Simulation summary

GaAlTe2, neutral Al_Ga defect in a sheet, -0.8% in-plane biaxial strain, 36-atom supercell by PBEsol -> height between the outermost atoms 5.140 Å, mean outward shift of the defect site's first shell of neighbours 0.021 Å, largest shift of a host atom 0.043 Å
cubic Te3Se5 (space group No. 221) by PBEsol (remark: doubtful: the cell and its end members may not have kept one structure) -> energy of mixing from Te and Se in the Pm-3m structure -4.853 meV/atom
monoclinic GaAl5As6 (space group No. 8), Pb_Al defect (site 4 of 5), dopant: Pb, 20% by r²SCAN -> lattice constant a 15.29 Å, lattice constant b 4.061 Å, lattice constant c 9.843 Å, mean distance from the doped site to its 4 nearest neighbours 2.755 Å, change in volume per atom 7.033 %
Ti4N4SO (space group Cm) by PBEsol (remark: doubtful: it includes the strain energy of another functional's geometry) -> energy of formation -1.55 eV per atom
monoclinic GeBiSbTe4 (space group No. 6), free-standing 2D crystal, 1-layer-thick film by HSE06 -> calculated band gap 0.58 eV [lab value: bulk GeBiSbTe4 (trigonal, R-3m): band gap = 0.2 eV]
rhombohedral CsKBr2 (space group No. 166), neutral O_i defect, 28-atom supercell, referenced to the pure elements by revPBE+D3(BJ) (remark: doubtful: it includes the strain energy of another functional's geometry) -> defect formation energy 0.96 eV
EuF2 (space group Fm-3m), (111) surface, 13.3 Å film by PBEsol -> largest spin moment on one atom 6.663 μB
(110)-oriented ZnTe surface, t_film = 10.9 Å by PBE0@PBE -> calculated band gap 3.13 eV [lab value: bulk ZnTe (F-43m): band gap = 2.26 eV]
hexagonal GaS (space group No. 187) by r²SCAN+D3(BJ) -> mean electron mass 0.52 electron masses
SnI2 (space group P-3m1) by PBE+D3(BJ) -> highest zone-centre vibration of the computed cell 137.9 cm⁻¹
monoclinic Cd3Hg2Te5 (space group No. 8), Sb_Te defect (site 4 of 5), on 1 of 15 sublattice sites by PBE -> lattice constant a 8.137 Å, lattice constant b 4.701 Å, lattice constant c 19.27 Å, mean distance from the doped site to its 4 nearest neighbours 2.787 Å, change in volume per atom -0.316 %
MoPt2-type VNi2 by r²SCAN -> density of states within about 0.2 eV of the Fermi level 0.812 states/eV per atom, mean Fermi velocity 3.653 10⁵ m/s
(11-20)-oriented rhombohedral In2NSb surface (space group No. 160), t_film = 7.8 Å by PBE -> work function 4.16 eV
RbMgBO3 (space group P63/mmc), Ge substituting for B, 1 in 6 by PBEsol+D3 (remark: doubtful: it includes the strain energy of another functional's geometry) -> substitution energy 4.38 eV
monoclinic W2MoS3Se3 (space group No. 8) by HSE06@PBE -> calculated band gap 1.31 eV
(100)-oriented tetragonal NaZnP surface (space group No. 129), t_film = 6.0 Å by PBE+D3 -> electron affinity 3.15 eV
(001)-oriented rock-salt LuS surface (space group No. 225), t_film = 10.6 Å by PBE -> density of states within about 0.2 eV of the Fermi level 0.452 states/eV per atom
InAlN2 (space group R3m), (11-20) surface, 10.0 Å film by PBEsol+D3 -> ionization potential 5.16 eV
tetragonal HgIn2Se4 (space group No. 82) by revTPSS -> calculated widest gap near the Fermi level 0.728 eV, calculated gap between filled and empty levels 0.728 eV [lab value: band gap = 1.58 eV (experimental column of Table 2)]
beta-Si3N4, Al_Si defect, on 1 of 12 sublattice sites by PBEsol (remark: doubtful) -> net spin moment of the cell 0.360 μB, largest spin moment on one atom 0.113 μB
(010)-oriented orthorhombic WMoSi4 surface (space group No. 65), t_film = 7.8 Å by PBEsol -> surface energy 2.66 J/m²
(110)-oriented tetragonal YVRu2 surface (space group No. 123), t_film = 6.5 Å by PBEsol -> work function 3.71 eV
orthorhombic PdSi, neutral V_Si defect, 32-atom cell, Pd-rich growth conditions by SevenNet-l3i5 (machine-learned potential) -> defect formation energy -0.26 eV
orthorhombic RuPt3 (space group No. 44) by r²SCAN -> calculated band gap 0.00 eV
(010)-oriented orthorhombic GeZrO4 surface (space group No. 65), t_film = 13.4 Å by PBEsol -> calculated smallest direct gap 1.237 eV
γ-Ge3N4, S_N defect, on 1 of 16 sublattice sites by PBEsol -> lattice constant a 8.365 Å, mean distance from the doped site to its 4 nearest neighbours 2.316 Å, change in volume per atom 4.960 %
TiAl3 (space group C2/m), Ta substituting for Ti, 1 in 8 by PBE -> density of states within about 0.4 eV of the Fermi level 0.363 states/eV per atom
Sr2Pd3AuGe4 (space group C222) by SCAN -> density of states within about 0.4 eV of the Fermi level 0.471 states/eV per atom
hexagonal SrAg5 (space group No. 191) by PBE -> lattice constant a 5.753 Å, lattice constant c 4.673 Å [lab value: a = 5.67, c = 4.62 Å (hexagonal, x-ray diffraction)]
(11-20)-oriented rhombohedral YAgF4 surface (space group No. 166), t_film = 4.0 Å by PBE -> mean distance to the nearest neighbour 2.203 Å, distance between the film's outermost nuclei 2.517 Å, shortest distance between two atoms 2.170 Å
antifluorite Mg2Ge (space group Fm-3m), (111) surface, 11.0 Å film by SCAN -> electron affinity 2.60 eV
trigonal Ga3AlN3P (space group No. 156), Si_Ga defect (site 1 of 3), dopant: Si, 16.7% by revPBE -> density of states within about 0.4 eV of the Fermi level 0.123 states/eV per atom